First-principles data

r2SCAN+rVV10 predicts that chromium at the tin position (Cr_Sn) (site 2 of 2) in Hf3Sn2S5Se5 in P3m1, no. 156 (1 in 6) (remark: doubtful: the moment doesn't fit the electron count, so bands are partly filled on this k-mesh) has a calculated widest DOS gap near the Fermi level EF of 0.503 eV and a calculated energy gap between occupied and unoccupied states of 0.000 eV.
HSE06 hybrid DFT gives a neutral native aluminum interstitial (Al_i) in Ga5AlSb6 in Pm, no. 6 (24-atom cell) a calculated widest DOS gap near the Fermi level EF of 0.623 eV and a calculated energy gap between occupied and unoccupied states of 0.000 eV.
B1WC gives gold at the germanium position (Au_Ge) in magnesium orthogermanate in Fd-3m, no. 227 (1 in 8) a calculated widest DOS gap near the Fermi level EF of 2.322 eV, a calculated energy gap between occupied and unoccupied states of 2.067 eV, a cell spin magnetic moment of 3 Bohr magnetons and a maximum local spin moment of 1.076 Bohr magnetons. Experimentally, Mg2GeO4 (spinel, Fd-3m) has an optical gap of 5.1 eV (film, spectroscopic ellipsometry).
DD-RSH-CAM predicts that Ba2WO5 in Pnma, no. 62 has a calculated widest DOS gap near the Fermi level EF of 5.381 eV and a calculated energy gap between occupied and unoccupied states of 5.381 eV. Experiment gives Ba2WO5 (Pnma) a band gap of 3.9 eV (powder, UV-vis diffuse reflectance).
HSE06 hybrid DFT gives indium at the tantalum position (In_Ta) in ferroelectric lithium metatantalate in R3c, no. 161 (1 in 8) a calculated widest DOS gap near the Fermi level EF of 3.304 eV, a calculated energy gap between occupied and unoccupied states of 1.183 eV, a cell spin magnetic moment of 2 Bohr magnetons and a maximum local spin moment of 0.571 Bohr magnetons. As measured, undoped LiTaO3 (R3c) has a band gap of 4.7 eV.
RS-DDH gives tin at the arsenic position (Sn_As) in In3AsS3 in P1, no. 1 (1 in 4) (remark: doubtful: a missing or small moment may come from starting with too little spin, or none) a calculated widest DOS gap near the Fermi level EF of 0.620 eV, a calculated energy gap between occupied and unoccupied states of 0.000 eV, a cell spin magnetic moment of 0.000 Bohr magnetons and a maximum local spin moment of 0.000 Bohr magnetons.
r2SCAN+D3(BJ) gives Se substituting for S (site 3 of 5) in a sheet of Hf3Ti2S10 (1 in 20) a calculated widest DOS gap near the Fermi level EF of 0.801 eV and a calculated energy gap between occupied and unoccupied states of 0.801 eV.
r2SCAN+rVV10 gives a neutral native sulfur interstitial (S_i) in Rb2Zn2OS2 in C2/m, no. 12 (28-atom cell) a calculated widest DOS gap near the Fermi level EF of 2.092 eV and a calculated energy gap between occupied and unoccupied states of 2.092 eV.
HSE06 hybrid DFT predicts that TlHgInCl6 in P312, no. 149 has a calculated widest DOS gap near the Fermi level EF of 3.724 eV and a calculated energy gap between occupied and unoccupied states of 3.724 eV.
HSE06 hybrid DFT gives a neutral indium monovacancy (V_In) (next to 2 N) in In3NPAs in Cm, no. 8 (36-atom cell) (remark: doubtful: the moment doesn't fit the electron count, so bands are partly filled on this k-mesh) a calculated widest DOS gap near the Fermi level EF of 0.277 eV, a calculated energy gap between occupied and unoccupied states of 0.000 eV, a cell spin magnetic moment of 0.500 Bohr magnetons and a maximum local spin moment of 0.077 Bohr magnetons.
DSH gives Na2ZrGe2SO6 in P1, no. 1 (close pair) a calculated widest DOS gap near the Fermi level EF of 6.127 eV and a calculated energy gap between occupied and unoccupied states of 6.127 eV.
TPSSh predicts that tristrontium dibismuthide in R-3c, no. 167 has a calculated widest DOS gap near the Fermi level EF of 1.034 eV and a calculated energy gap between occupied and unoccupied states of 1.034 eV.
HSEsol predicts that HfPtS2Se2 in P-3m1 has a calculated widest DOS gap near the Fermi level EF of 0.900 eV and a calculated energy gap between occupied and unoccupied states of 0.900 eV.
HSE06 hybrid DFT gives a neutral antimony monovacancy (V_Sb) in ordered GaAs0.6Sb0.4 in Cm, no. 8 (30-atom cell) (remark: doubtful: the moment doesn't fit the electron count, so bands are partly filled on this k-mesh) a calculated widest DOS gap near the Fermi level EF of 0.258 eV, a calculated energy gap between occupied and unoccupied states of 0.000 eV, a cell spin magnetic moment of 0.750 Bohr magnetons and a maximum local spin moment of 0.150 Bohr magnetons. Experimentally, GaAs0.6Sb0.4 (alloy, F-43m) has a band gap of 0.95 eV (298 K, E0 transition; flash-evaporated films and bulk samples, optical measurement).
DD-RSH-CAM gives Sn substituting for Fe in FeAsO4 in C2 (1 in 4) a calculated widest DOS gap near the Fermi level EF of 5.346 eV, a calculated energy gap between occupied and unoccupied states of 1.253 eV, a cell spin magnetic moment of 4 Bohr magnetons and a maximum local spin moment of 4.307 Bohr magnetons.
DD-RSH-CAM predicts that vanadium at the bismuth position in R-phase BFO (1 in 8) (remark: doubtful) has a calculated widest DOS gap near the Fermi level EF of 3.731 eV.